ScPt₂Zn [No. 139], -0.75% uniaxial strain along [100] by r2SCAN meta-GGA -> lattice constant c 7.442 Å, density 13.32 g/cm³, mean distance to the nearest neighbour 2.756 Å, shortest distance from Zn to its first shell of neighbours 2.754 Å, longest distance from Zn to its first shell of neighbours 2.896 Å, mean transverse strain 0.288 %
TeAt [No. 2] by r2SCAN+D3(BJ) (remark: without LO-TO splitting) -> top optical phonon 162 cm⁻¹
CsZnAs [No. 187] by DFT (PBEsol) -> volume 29.6 Å³ per atom
Ba3CaP4As4 [Cm] by r2SCAN meta-GGA (remark: doubtful: it relaxed to a cell whose proportions differ from the given one's by over 8%) -> density of states within about 0.4 eV of the Fermi level 0.197 states/eV per atom, shear modulus (Hill average) 23.00 GPa, Young's modulus (Hill average) 59.01 GPa, highest zone-centre vibration of the computed cell 376.2 cm⁻¹, energy of mixing from BaPAs and CaPAs in the P21/m structure 26.86 meV/atom, Poisson's ratio (Hill average) 0.283
LiHg₂AlSe₄ [No. 82] by DFT (PBEsol) -> energy of formation -0.63 eV per atom
KRhS₂ [No. 166] by MACE-MPA-0 (machine-learned potential) -> lowest optical phonon at the zone centre (negative if imaginary) -69.51 cm⁻¹
La₆As₂PSb₃ [No. 12] by GAM -> calculated band gap 0.00 eV
MgCN₂ [No. 194], -3.6% uniaxial strain along [1-100] by SevenNet-l3i5 (machine-learned potential) -> energy relative to the unstrained cell 4.687 meV/atom, uniaxial stress, positive in tension -3.729 GPa
BaRh2Sn [R-3m] by MACE-MPA-0 (machine-learned potential) -> energy of formation -0.45 eV per atom
TiIr₂Au [No. 123], on the lattice of TiIr2Cu by r2SCAN meta-GGA -> resistivity times mean free path, ρλ (in the basal plane) 9.528 10⁻¹⁶ Ω m², resistivity times mean free path, ρλ (along c) 12.04 10⁻¹⁶ Ω m²
ordered Mg₀.₅Hg₀.₅Se [No. 122], +2% uniaxial strain along [001] by DFT (PBEsol) -> energy relative to the unstrained cell 0.859 meV/atom, uniaxial stress, positive in tension 0.518 GPa
MnIr₂ [No. 65], +1.2% uniaxial strain along [010] by HSE06 hybrid DFT -> volume 14.2 Å³ per atom
Y₂CoRu₃P₄ [No. 21], +1% biaxial strain in the (001) plane by PET-OMat-S (machine-learned potential) (remark: without LO-TO splitting) -> top optical phonon 386 cm⁻¹
FrRbS₄ [No. 12] by HSE12s -> density of states within about 0.4 eV of the Fermi level 0.309 states/eV per atom
KLaZr₂O₆ [No. 44] by HSE06 hybrid DFT -> density 5.466 g/cm³, mean distance to the nearest neighbour 2.165 Å, lattice constant a 5.848 Å, lattice constant b 8.156 Å, lattice constant c 5.815 Å, mean distance from the Zr site to its 6 nearest neighbours 2.100 Å
MgP₄ [No. 14] by optB88-vdW -> calculated smallest direct gap 0.772 eV
CsSbCl6 [R-3] by HSE06 hybrid DFT -> calculated smallest direct gap 3.447 eV
CdHgZn₂S₄ [No. 156] by DFT-LDA (remark: doubtful: it includes the strain energy of another functional's geometry) -> energy of formation -0.63 eV per atom
Sn4S6TeSe [P3m1] by DFT-LDA -> mean electron mass 0.39 electron masses
GaCl₃ [No. 2] by HSE06+D3 -> volume 30.8 Å³ per atom [expt.: GaCl3 (C2/m): volume = 29.31 Å³/atom (diffraction)]
SnGe4C [P3m1] by PET-OMAD-S (machine-learned potential) (remark: without LO-TO splitting) -> top optical phonon 608 cm⁻¹
CoGe₂ [No. 225] by RPA@r2SCAN -> energy of formation -0.01 eV per atom
ordered Mg₀.₅Zn₀.₅O [No. 160], +3.6% biaxial strain in the (10-10) plane, other dimensions held by HSE06 hybrid DFT -> calculated smallest direct gap 2.943 eV [expt.: Mg0.5Zn0.5O (alloy, P63mc): band gap = 4.5 eV (film)]
Ta₂Ag₃Pd [No. 6] by DFT (PBEsol) -> density 13.42 g/cm³, mean distance to the nearest neighbour 2.785 Å, lattice constant a 4.889 Å, lattice constant b 4.659 Å, lattice constant c 4.937 Å, β of the conventional cell 119.4 °
In₂TiCl₆ [No. 12] by r2SCAN+rVV10 (remark: doubtful) -> hole mass (harmonic mean over directions) 0.742 m_e
TaPtZn₂ [No. 99] by PET-OMat-S (machine-learned potential) -> volume 15.4 Å³ per atom
Ni2InSn [P63/mmc] by PET-OMat-S (machine-learned potential) -> elastic constant C44 43.19 GPa, Poisson's ratio (Hill average) 0.323, longitudinal speed of sound in a polycrystal 4.341 km/s, transverse speed of sound in a polycrystal 2.221 km/s, elastic Debye temperature 291.4 K
γ-P₃N₅, at 16 GPa by HSE06+BSE -> binding energy of the lowest direct exciton 0.453 eV, refractive index at 589 nm with excitons 2.334
Cu₃In₂FeS₆ [No. 5] by HSE06 hybrid DFT (remark: not the ground state) -> largest spin moment on one atom 3.809 μB
Cu2CdSiSe4 [Pmn21] by HSE06 hybrid DFT -> longest distance from Se to its first shell of neighbours 2.686 Å
SrPt3Ga2 [P6/mmm] by PET-MAD-S 1.6 (machine-learned potential) -> volume 18.4 Å³ per atom
Sr₂Zn₃ [No. 164] by vdW-DF-cx -> energy of formation -0.12 eV per atom